Calculated properties

Re2AlGaSi2 in P4mm, tetragonal, 1 + 1 superlattice by BLYP -> atomic volume 14.5 A^3/atom
SrRhO in P4_2/mmc, tetragonal by r²SCAN -> atomic volume 18.1 A^3/atom
HfPd3 in Pm-3m, cubic by PET-OMat-S (machine-learned potential) -> atomic volume 16.1 A^3/atom; vs measured: HfPd3 (P63/mmc): volume 15.57 Å³/atom (diffraction)
alpha-ZrPt by MACE-MPA-0 (machine-learned potential) -> atomic volume 19.4 A^3/atom; vs measured: ZrPt (Pm-3m): volume 18.13 Å³/atom (diffraction)
YNi2Si2 in P4/nmm, tetragonal by GGA-PBEsol -> atomic volume 14.4 A^3/atom; vs measured: YNi2Si2 (I4/mmm): volume 14.97 Å³/atom (diffraction)
ZrTiTa2Co2 in Cmmm, orthorhombic, 1 + 1 superlattice by GGA-PBEsol -> atomic volume 15.3 A^3/atom
InBiTe2 in R-3m, rhombohedral by BLYP -> atomic volume 38.9 A^3/atom
YHf2N3 in P-3m1, trigonal by r²SCAN -> atomic volume 12.4 A^3/atom
SnGeO4 in Cmmm, orthorhombic by r²SCAN -> atomic volume 10.7 A^3/atom
L12 MnNi3 in Pm-3m, cubic by r²SCAN -> atomic volume 11.2 A^3/atom; vs measured: volume 11.60 Å³/atom (diffraction)
MgZnC in P4/nmm, tetragonal, 1 + 1 superlattice by TM -> atomic volume 12.1 A^3/atom
Hf4Ga2BC in R3m, rhombohedral, 1 + 1 superlattice by r2SCAN+SOC -> atomic volume 16.8 A^3/atom
LaCd3 in Fm-3m, cubic by HSE06 -> atomic volume 25.3 A^3/atom
PbGe3C in Imm2, orthorhombic by r²SCAN -> atomic volume 19.6 A^3/atom
Ti2Fe2Ir2AlGa in P-4m2, tetragonal, 1 + 1 superlattice by rMS-RPBEl -> atomic volume 13.3 A^3/atom
Zn2SeS in P3m1, trigonal, 2 + 2 superlattice by SevenNet-0 (machine-learned potential) -> atomic volume 21.9 A^3/atom